Formula & Space group & System & Theory & Remark & Result & experiment \\
\hline
(0 0 1) ordered Ga0.4Al0.6N surface & I4/mmm, #139 & film thickness 10.3 Å & BLYP & - & calculated band gap 2.52 eV & Ga0.4Al0.6N (alloy, wurtzite, P63mc): band gap 4.72 eV (film, 295 K, optical transmission) \\
ScIn3S6 & P21/m & - & DFT-PBEsol & - & formation energy from the elements -0.89 eV/atom & - \\
AlC2Nb4Sn & P-6m2, #187 & germanium at the carbon position (Ge(C)), site fraction 1/8 & AM05 & doubtful: it includes the strain energy of another functional's geometry & substitutional energy 3.65 eV & - \\
AuSnBi & F-43m & neutral Au-on-Sn antisite, 24-atom cell & DFT (r2SCAN) & - & DOS within ~0.4 eV of E_F 0.451 states/eV per atom & - \\
LaAuS2 & Pbcm & neutral S interstitial, 32-atom cell, from the pure elements & vdW-DF-cx & doubtful: it includes the strain energy of another functional's geometry & E_f 0.62 eV & - \\
V3PO7 & R3m & (11-20) surface, 8.0 Å film & hybrid DFT (HSE06) & - & magnetization M 0.55 μB/atom & - \\
MoTa2 & C2/m, #12 & iron at the molybdenum position (Fe(Mo)), site fraction 1/12 & OFR2 & doubtful: it includes the strain energy of another functional's geometry & substitutional energy 0.44 eV & - \\
VFe2S4 & Pm & - & DFT (r2SCAN) & - & DOS within ~0.4 eV of E_F 0.591 states/eV per atom & - \\
Al2CuNi3Ti2 & P3m1, #156 & - & hybrid DFT (HSE06) & - & DOS within ~0.4 eV of E_F 0.376 states/eV per atom & - \\
BiGaO3 & Pnma & - & SevenNet-0 (machine-learned potential) & - & B_0 157 GPa & - \\
GdP & Fm-3m & (001) surface, 11.3 Å film & DFT (r2SCAN) & - & magnetization M 3.50 μB/atom & - \\
AgCu3NiRh & I4/mmm, #139 & - & SevenNet-0 (machine-learned potential) & - & formation energy from the elements 0.07 eV/atom & - \\
GaIr2Ta & I4/mmm, #139 & - & hybrid DFT (HSE06) & - & DOS within ~0.2 eV of E_F 0.085 states/eV per atom & - \\
SiTaTe & P4/nmm, #129 & neutral antisite silicon on the tantalum sublattice (Si(Ta)), 24 atoms/cell & r2SCAN+rVV10 & - & DOS within ~0.4 eV of E_F 0.381 states/eV per atom & - \\
Ag4Al3 & - & slab model of the (100) surface, thickness ≈ 11 Å, indexed as {211} in the underlying cubic cell, Hg substituted for the outermost Ag & DFT-PBEsol & - & average nearest-neighbor distance 2.735 Å; thickness excluding van der Waals radii 10.39 Å; nearest-neighbor distance between a substituted site and the rest of the film 2.902 Å & - \\
ordered InP0.8Sb0.2 & Cm, #8 & neutral antisite antimony on the indium sublattice (Sb(In)) (site 4 of 5), 30 atoms/cell & EV93 & - & calculated largest spacing between adjacent energy levels near the Fermi level 0.460 eV; calculated electronic gap between occupied and empty levels 0.460 eV & - \\